Simulation summary

tetragonal Zr3Si (space group P42/n), compare: mixture by DFT-PBEsol => V_PBEsol 19.97 Å3/atom, PBEsol formation enthalpy ΔHf at 0 K -0.614 eV per atom [lab value: formation enthalpy = -52 kcal/mol (single crystal, 298.15 K)]
rhombohedral Mg8Sc15AlO32 (space group R-3m), compare: mixture by DFT-PBEsol => V_PBEsol 11.69 Å3/atom, PBEsol formation enthalpy ΔHf at 0 K -3.324 eV per atom
ScNi2Al (space group Fm-3m), compare: mixture by DFT-PBEsol => V_PBEsol 13.37 Å3/atom, PBEsol formation enthalpy ΔHf at 0 K -0.637 eV per atom
monoclinic Y2NiGa (space group P21/m), compare: elements by DFT-PBEsol => V_PBEsol 21.04 Å3/atom, PBEsol formation enthalpy ΔHf at 0 K -0.526 eV per atom
Ta4BTe8 (space group Pbam), compare: elements by DFT-PBEsol => V_PBEsol 25.92 Å3/atom, PBEsol formation enthalpy ΔHf at 0 K -0.432 eV per atom [lab value: volume = 25.30 Å³/atom (diffraction)]
cubic Ti3AlN (space group Pm-3m), compare: structure by DFT-PBEsol => V_PBEsol 13.64 Å3/atom, PBEsol formation enthalpy ΔHf at 0 K -1.035 eV per atom
A15 trivanadium silicide (space group Pm-3n), compare: elements by DFT-PBEsol => V_PBEsol 12.56 Å3/atom, PBEsol formation enthalpy ΔHf at 0 K -0.513 eV per atom, highest PBEsol on-site magnetic moment 0.00 μB [lab value: volume = 13.03 Å³/atom (diffraction), formation enthalpy = -36.9 kcal/mol (298 K)]
Mn5Al (space group Cmmm), compare: mixture by DFT-PBEsol => V_PBEsol 11.06 Å3/atom, PBEsol formation enthalpy ΔHf at 0 K -0.045 eV per atom, highest PBEsol on-site magnetic moment 2.44 μB
Ta5VC6 (space group C2/m), compare: elements by DFT-PBEsol => V_PBEsol 10.64 Å3/atom, PBEsol formation enthalpy ΔHf at 0 K -0.631 eV per atom, highest PBEsol on-site magnetic moment 0.00 μB
monoclinic Ti5NbC4 (space group C2/m), compare: mixture by DFT-PBEsol => V_PBEsol 12.02 Å3/atom, PBEsol formation enthalpy ΔHf at 0 K -0.756 eV per atom, highest PBEsol on-site magnetic moment 0.00 μB
monoclinic Cu2HgSnSe2S2 (space group C2), compare: mixture by DFT-PBEsol => V_PBEsol 22.41 Å3/atom, PBEsol formation enthalpy ΔHf at 0 K -0.289 eV per atom
In2GeTe (space group I-42d), compare: mixture by DFT-PBEsol => V_PBEsol 32.24 Å3/atom, PBEsol formation enthalpy ΔHf at 0 K -0.103 eV per atom
NiAs-type PtSn (space group P63/mmc), compare: elements by DFT-PBEsol => V_PBEsol 20.03 Å3/atom, PBEsol formation enthalpy ΔHf at 0 K -0.587 eV per atom [lab value: volume = 19.81 Å³/atom (diffraction), formation enthalpy = -117 kJ/mol (give or take 0.022, at 298 K, by direct calorimetry)]
rhombohedral Ca3Bi2Te6 (space group R-3m), compare: mixture by DFT-PBEsol => V_PBEsol 32.47 Å3/atom, PBEsol formation enthalpy ΔHf at 0 K -0.990 eV per atom
hexagonal Zr6CoGa2 (space group P-62m), compare: mixture by DFT-PBEsol => V_PBEsol 19.14 Å3/atom, PBEsol formation enthalpy ΔHf at 0 K -0.443 eV per atom, highest PBEsol on-site magnetic moment 0.00 μB
tetragonal LaPdSb2 (space group P4/nmm), compare: mixture by DFT-PBEsol => V_PBEsol 24.83 Å3/atom, PBEsol formation enthalpy ΔHf at 0 K -0.912 eV per atom
MgTa2O6 (space group P42/mnm), compare: structure by DFT-PBEsol => V_PBEsol 11.39 Å3/atom, PBEsol formation enthalpy ΔHf at 0 K -2.924 eV per atom [lab value: volume = 11.38 Å³/atom (diffraction)]
monoclinic Ge23O44(CO4) (space group C2), compare: mixture by DFT-PBEsol => V_PBEsol 13.26 Å3/atom, PBEsol formation enthalpy ΔHf at 0 K -1.625 eV per atom
delta-titanium(III) nitride, compare: elements by DFT-PBEsol => V_PBEsol 9.29 Å3/atom, PBEsol formation enthalpy ΔHf at 0 K -1.920 eV per atom [lab value: volume = 9.49 Å³/atom (diffraction), formation enthalpy = -338.1 kJ/mol, or -1.752 eV/atom (298 K)]
cubic LiMgPdSb (space group F-43m), compare: mixture by DFT-PBEsol => V_PBEsol 16.94 Å3/atom, PBEsol formation enthalpy ΔHf at 0 K -0.597 eV per atom
cubic Zr3Cd3O (space group Fd-3m), compare: mixture by DFT-PBEsol => V_PBEsol 17.90 Å3/atom, PBEsol formation enthalpy ΔHf at 0 K -0.881 eV per atom
L12 UIr3, compare: elements by DFT-PBEsol => V_PBEsol 16.01 Å3/atom, PBEsol formation enthalpy ΔHf at 0 K -0.578 eV per atom, highest PBEsol on-site magnetic moment 0.00 μB [lab value: volume = 16.45 Å³/atom (diffraction)]
cubic MgHf3N4 (space group Pm-3m), compare: mixture by DFT-PBEsol => V_PBEsol 11.14 Å3/atom, PBEsol formation enthalpy ΔHf at 0 K -1.762 eV per atom
triclinic Ti8GeSi7 (space group P-1), compare: mixture by DFT-PBEsol => V_PBEsol 14.64 Å3/atom, PBEsol formation enthalpy ΔHf at 0 K -0.823 eV per atom